Simulation summary

Q: What does PBE give for Au6Pt6W3Mo (I4mm, tetragonal)?
A: The computed energy gap is 0.00 eV.

Task: estimate the optB86b-vdW result for a sheet of CaH2O2 (P-3m1) (4 layers).
Answer: computed energy gap 3.39 eV

Q: What does RPBE give for AlGaInAs3 (Imm2, orthorhombic)?
A: The computed energy gap is 0.40 eV.

Task: estimate the vdW-DF-cx result for the (100) face of NbTaMgO6 (P-421m, tetragonal) (slab thickness = 7.1 Å).
Answer: computed energy gap 2.71 eV

Q: What does PBE give for the (100) surface of Sc3In2GaN6 (C2/m) (14.5 Å film)?
A: The computed energy gap is 0.00 eV.

Task: estimate the HSE06+D3(BJ) result for the (010) face of aluminum hydride (Pnnm, orthorhombic) (slab thickness = 3.7 Å).
Answer: computed energy gap 4.41 eV
Measurements on bulk AlH3 (R-3c) find an optical gap of 3.72 eV (powder, UV-vis diffuse reflectance absorption edge).

Q: What does PBEsol give for InAu3AgY (R3m, rhombohedral)?
A: The computed energy gap is 0.00 eV.

Q: What does HSE06@PBE give for zinc-blende gallium nitride (F-43m, cubic)?
A: The computed energy gap is 2.76 eV.
Experimentally, it has a band gap of 3.3 eV (cubic).

Q: What does PBE give for a sheet of IrAsI (P3m1) (1 layer)?
A: The computed energy gap is 0.00 eV.

Task: estimate the PBEsol result for the (001) face of magnesium oxide (slab thickness = 8.3 Å).
Answer: computed energy gap 3.80 eV
When bulk MgO (magnesia, Fm-3m) is measured, the band gap is 7.8 eV.

Q: What does r²SCAN give for the (100) face of lanthanum silver oxysulfide (P4/nmm, tetragonal) (slab thickness = 12.3 Å)?
A: The computed energy gap is 1.45 eV.

Task: estimate the GW (G0W0 from PBEsol) result for TiZr2HfO8 (I-42m, tetragonal).
Answer: computed energy gap 5.42 eV

Q: What does SCAN give for the (010) surface of ZrPtSi (Pnma) (7.8 Å film)?
A: The computed energy gap is 0.00 eV.

Task: estimate the PBEsol result for InGaNAs (Pmm2).
Answer: computed energy gap 0.00 eV

Task: estimate the HSE06@PBE result for orthorhombic lithium magnesium nitride.
Answer: computed energy gap 3.51 eV
Experiment gives LiMgN (alloy, Fm-3m) a band gap of 3.3 eV.

Task: estimate the HSE06@PBE result for a two-dimensional (2D) nanosheet of SnGeSe2 (P21/m, monoclinic) (2 ML).
Answer: computed energy gap 1.08 eV

Q: What does HSE06 give for the (100) face of SnPbS2 (C2/m, monoclinic) (slab thickness = 20.6 Å)?
A: The computed energy gap is 0.90 eV.
Measurements on bulk SnPbS2 (Pnma) find an optical gap of 1.05 eV.

Task: estimate the HSE06@PBE result for the (010) face of Zn2SSe (Pmc21, orthorhombic) (slab thickness = 20.5 Å).
Answer: computed energy gap 2.58 eV

Q: What does PBEsol give for the (010) face of GaInN2 (R-3m, rhombohedral) (slab thickness = 7.9 Å)?
A: The computed energy gap is 0.00 eV.
Experimentally, In0.5Ga0.5N (alloy, wurtzite, P63mc) has a band gap of 1.75 eV (film, 295 K, optical absorption).

Q: What does PBE0 give for AlGaSb2 (P-4m2)?
A: The computed energy gap is 1.79 eV.

Task: estimate the RPBE+D3 result for a two-dimensional (2D) nanosheet of ZnMgCl4 (P2/m, monoclinic) (2 ML).
Answer: computed energy gap 4.63 eV

Q: What does r²SCAN give for the (11-20) face of Pb2SeTe (R-3m, rhombohedral) (slab thickness = 4.4 Å)?
A: The computed energy gap is 1.55 eV.
Experimentally, bulk PbSe0.5Te0.5 (alloy, Fm-3m) has a band gap of 0.3 eV (300 K, optical gap).

Q: What does HSE06 give for the (11-20) face of Bi2Mg2Sr (P-3m1, trigonal) (slab thickness = 9.6 Å)?
A: The computed energy gap is 1.17 eV.

Q: What does LDA give for the (001) face of SiGe (Pmma, orthorhombic) (H-terminated 11.0 Å slab)?
A: The computed energy gap is 0.97 eV.
Experimentally, Si0.5Ge0.5 (alloy, amorphous) has an optical gap of 1.45 eV (film, hydrogenated a-Si,Ge:H, about 50 at.% Ge, glow discharge, Tauc plot).

Task: estimate the PBEsol result for AgScGe (P-62m, hexagonal).
Answer: computed energy gap 0.00 eV

Task: estimate the PBE result for the (100) face of TiYSi (P4/nmm, tetragonal) (slab thickness = 4.0 Å).
Answer: computed energy gap 0.00 eV

Q: What does GW (G0W0 from PBE) give for orthorhombic indium monosulfide (Pnnm, orthorhombic)?
A: The computed energy gap is 1.53 eV.
Measurements on it find a band gap of 2.11 eV (orthorhombic, single crystal, 10 K, optical absorption).

Task: estimate the PBE result for SrCaZrTiO6 (I-4).
Answer: computed energy gap 2.76 eV

Q: What does HSE06@PBE give for GaMg2AgS4 (Pmn21, orthorhombic)?
A: The computed energy gap is 3.42 eV.

Q: What does HSE06@PBE give for MoSeTe (R3m, rhombohedral)?
A: The computed energy gap is 0.92 eV.

Q: What does HSE06 give for Mo2WS6 (Cm, monoclinic)?
A: The computed energy gap is 1.40 eV.

Task: estimate the PBE0@PBE result for a two-dimensional (2D) nanosheet of MoWTe4 (Pmma, orthorhombic) (2 ML).
Answer: computed energy gap 2.03 eV